First-principles data

Calculations on MnSe (R-3m) (+2% biaxial strain in the (0001) plane) with PBE yield a unit cell dimension a of 3.897 Å, a c-axis length of 9.142 Å, a mass per unit volume of 5.549 g/cm3, an average nearest-neighbor distance of 2.717 Å, a minimum first-shell distance around Mn of 2.717 Å and a first-shell Mn bond distance (max.) of 2.717 Å. As measured, unstrained MnSe (cubic, Fm-3m) has a density of 5.45 g/cm³ (298 K).
With PBE, we obtain for tetragonal LaNi$_4$Al$_8$ (I4/mmm) a mean atomic volume of 14.9 Å^3/atom.
Calculations on trigonal BiSb$_2$Se$_3$ (P3m1) with PBE+D3(BJ) yield a mean atomic volume of 27.6 Å^3/atom.
Calculations on a sheet of ZnGe2O3 with LDA yield an average electron effective mass of 0.76 m₀.
With PBE, we obtain for hexagonal Be$_2$GaN$_2$Cl (P-6m2) a mass per unit volume of 4.130 g/cm3, an average nearest-neighbor distance of 1.915 Å, a unit cell dimension a of 2.945 Å, a c-axis length of 8.094 Å and an average of the 6 shortest interatomic distances from the Ga site of 2.192 Å.
Calculations on monoclinic NbMo$_5$N$_6$ (C2/m) (+3% strain applied along the [001] axis) with r²SCAN yield a first-shell Mo bond distance (max.) of 2.301 Å and an avg. transverse strain ε$_T$ of -0.658 %.
With PBEsol, we obtain for Pb2HfTiO6 (Pmm2) (+1% uniaxial strain along [010]) (remark: doubtful) a direction-averaged hole mass m$_h$ (harmonic mean) of 0.521 m₀.
With PBE, we obtain for Hf2ZrMoO8 (Amm2) a direction-averaged hole mass m$_h$ (harmonic mean) of 1.724 m₀.
With r²SCAN, we obtain for orthorhombic RuB$_2$ (ruthenium diboride) (Pmmn) (-2.4% strain applied along the [100] axis) a lowest optical phonon frequency at Γ (imaginary shown as negative) of 145.3 cm⁻¹.
Calculations on R8 Si (R-3) (-0.5% biaxial strain in the (0001) plane) with SCC-DFTB (tight binding) (remark: without LO-TO splitting) yield a highest-frequency Γ mode without LO–TO splitting of 488 cm⁻¹. In experiments on unstrained Si (diamond cubic, Fd-3m), the highest zone-centre phonon is 520.4 cm⁻¹ (Raman spectroscopy).
Calculations on wurtzite tin monocarbide (P6$_3$mc) with r²SCAN+rVV10 (remark: doubtful: it includes the strain energy of another functional's geometry) yield a formation enthalpy of 0.67 eV/atom.
With PBE+D3(BJ), we obtain for trigonal ordered Hf$_{0.5}$Zr$_{0.5}$S$_2$ (P-3m1) (same cell size and shape as HfTiS$_4$) an average nearest-neighbor distance of 2.517 Å and an average of the 6 shortest interatomic distances from the Zr site of 2.524 Å.
With MACE-MPA-0+D3(BJ) (machine-learned potential), we obtain for berlinite aluminium orthophosphate (at 5 GPa) a mean atomic volume of 11.5 Å^3/atom. Measurements on AlPO4 (P3121) at ambient pressure find a volume of 12.86 Å³/atom (diffraction).
Calculations on orthorhombic GeF$_2$ (germanium(II) fluoride) (Pnma) (-1.5% strain applied along the [010] axis) with HSE06@PBE yield a calculated VBM–CBM gap of 5.20 eV.
With SevenNet-0 (machine-learned potential), we obtain for orthorhombic Na$_2$FeO$_3$ (Cmc2$_1$) (under biaxial strain of +0.5% in the (001) plane) a total energy per atom referenced to zero strain of 0.140 meV atom⁻¹ and an average in-plane stress (σ$_{xx}$ + σ$_{yy}$)/2 (tensile > 0) of 0.320 GPa.
Calculations on orthorhombic ordered Zr$_{0.25}$Ti$_{0.75}$Si (Pmm2) with SCAN (remark: doubtful: it includes the strain energy of another functional's geometry) yield a formation enthalpy of -0.51 eV/atom.
Calculations on monoclinic In$_3$BP$_2$As$_2$ (Cm) with PET-MAD-S 1.6 (machine-learned potential) yield an incompressibility of 70 GPa.
Calculations on Li6BiAs (P4/mmm) with PBE yield a Debye temperature from elastic wave velocities of 325.2 K.
Calculations on cubic Ba$_2$CeRuO$_6$ (Fm-3m) with PBEsol yield a density of states within about 0.2 eV of the Fermi energy of 0.398 states/eV per atom, a spin polarization around the Fermi energy of -90.00 % and a largest atomic spin magnetic moment of 1.370 Bohr magnetons.
Calculations on a sheet of BiSbTe3 with r²SCAN yield a calculated VBM–CBM gap of 1.01 eV.
With LDA+U, we obtain for tetragonal Sr$_2$HfSnO$_6$ (I4/m) a mean atomic volume of 13.1 Å^3/atom.
With PBEsol, we obtain for In (I-43d) (-2% biaxial strain in the (001) plane) a mean atomic volume of 25.6 Å^3/atom. As measured, unstrained In (I4/mmm) has a volume of 26.14 Å³/atom (diffraction).
Calculations on monoclinic YScInN$_3$ (Pm) with PBEsol yield a calculated min. direct gap of 1.243 eV.
Calculations on h-tungstia (P6/mmm) with PBEsol yield a mean atomic volume of 15.0 Å^3/atom. Measurements on it find a volume of 14.99 Å³/atom (diffraction).
Calculations on corundum-type diindium trioxide with BLYP (remark: doubtful) yield a direction-averaged hole mass m$_h$ (harmonic mean) of 1.712 m₀.
Calculations on hexagonal TiMn$_6$Ge$_6$ (P6/mmm) with PBE yield a largest atomic spin magnetic moment of 2.150 Bohr magnetons.
With GFN1-xTB (tight binding), we obtain for InGa5P5As (P3m1) (-1% uniaxial strain along [0001]) a mean atomic volume of 23.0 Å^3/atom.
With PBE, we obtain for rhombohedral ZnIn$_2$SiO$_6$ (R-3) (under biaxial strain of +2% in the (0001) plane) an out-of-plane strain ε$_⊥$ for the (0001) orientation of -0.932 %.
With PBE+D3(BJ), we obtain for trigonal TiSn$_2$S$_6$ (P-3m1) (under biaxial strain of +0.8% in the (0001) plane) a calculated min. direct gap of 0.510 eV.
With PBE, we obtain for rock salt europium sulphide (+1.6% strain applied along the [111] axis) a magnetic moment of 3.48 μB/atom. When unstrained EuS (rock-salt, Fm-3m) is measured, the saturation moment per atom is 3.44 μB.
Calculations on monoclinic TaMoIr$_3$Co$_3$ (Pm) with MACE-MPA-0 (machine-learned potential) (remark: without LO-TO splitting) yield a highest-frequency Γ mode without LO–TO splitting of 220 cm⁻¹.
With Tersoff (force field), we obtain for GeSi9 (I-4) (-0.8% biaxial strain in the (001) plane) a total energy per atom referenced to zero strain of 1.152 meV atom⁻¹ and an average in-plane stress (σ$_{xx}$ + σ$_{yy}$)/2 (tensile > 0) of -1.145 GPa.